Calculated properties

Ni4CuSn [C2/m] by SevenNet-0 (machine-learned potential) => K_0 173 GPa
CoWTaTi [F-43m, no. 216] by EAM (force field) => G_H 50.69 GPa, Hill-averaged Young's modulus 138.3 GPa, c11 199.2 GPa, c12 156.0 GPa, c44 88.69 GPa, Voigt-Reuss-Hill Poisson ratio ν_VRH 0.365
wurtzite ZnTe, uniaxially strained by +1% along [11-20] by HSE12s => calculated VBM–CBM gap 2.3 eV [expt.: ZnTe (P63mc): band gap = 2.3 eV (nanostructure, micro-photoluminescence of single nanowires at room temperature)]
Sn2SrSe3 [Immm, no. 71], uniaxially strained by +1.2% along [010] by HSE03 => calculated VBM–CBM gap 0.9 eV
Pd4MgSr2Sb3 [P-4m2, no. 115] by r²SCAN => volume 23 Å^3/atom
SnMgBr6 [R-3, no. 148] by HSE06 => crystallographic density D_x 4.428 g/cm3, mean nearest-neighbour distance 2.640 Å, a-axis lattice constant 6.690 Å, c 18.07 Å, ⟨d⟩ from the Br site to its 2 NNs 2.667 Å
TiTaCo2Al4 [Pmm2] by GGA-PBEsol => volume 14 Å^3/atom
SnZnPb3S5 [R3m, no. 160] by MACE-MPA-0 (machine-learned potential) => formation energy -0.5 eV/atom
GaRu2Sc3 [P4/mmm, no. 123] by r2SCAN+D3(BJ)-ATM => volume 17 Å^3/atom
Ru2Ge3 [R-3c, no. 167] by HSE06 => volume 17 Å^3/atom [expt.: Ru2Ge3 (Pbcn): volume = 15.11 Å³/atom (diffraction)]
InFe4Ti [F-43m, no. 216], (111) plane strained biaxially by +2.4% by GGA-PBEsol (remark: doubtful) => a-axis lattice constant 6.814 Å, crystallographic density D_x 8.112 g/cm3, mean nearest-neighbour distance 2.506 Å, shortest In–X distance (X in the first shell) 2.781 Å, largest In–ligand distance in the first coordination shell 2.969 Å, out-of-plane strain ε_⊥ for the (111) orientation -1.655 %
Cd3PbS2Se2 [R3m, no. 160] by HSE06 => volume 29 Å^3/atom
Ga2TeSe [P63mc] by HSE06+D3 => calculated VBM–CBM gap 1.3 eV [expt.: GaTe0.5Se0.5 (alloy, monoclinic, C2/m): band gap = 1.8 eV (nanostructure, photoluminescence)]
VRbS2O8 [C2/m, no. 12] by PET-OMat-S (machine-learned potential) (remark: without LO-TO splitting) => highest phonon wavenumber at q = 0 (without LO–TO splitting) 1206 1/cm
C6H8As8S8 [C2/m], at 3 GPa by LDA (remark: doubtful: the cells may differ in a second way, such as a distortion that only some of them made, so their differences needn't come from the stated change) => N(E) within ~0.4 eV of E_F 0.279 states/eV per atom
Ta2SrO6 [P-31m, no. 162] by r²SCAN => CBM effective mass 1.55 m0